First-principles data

Task: estimate the PET-OMAD-S+D3(BJ) (machine-learned potential) result for zinc-blende ZnS in F-43m.
Answer: longitudinal acoustic velocity (polycrystalline average) 5.382 km s⁻¹, transverse elastic wave velocity in the polycrystal 2.762 km s⁻¹ and ΘD (elastic) 347.1 K
When it is measured, the longitudinal speed of sound is 5.38 km/s (sphalerite), the transverse speed of sound is 2.776 km/s (295 K, Voigt-Reuss-Hill average of measured elastic constants) and the Debye temperature is 315 K (cubic, 300 K).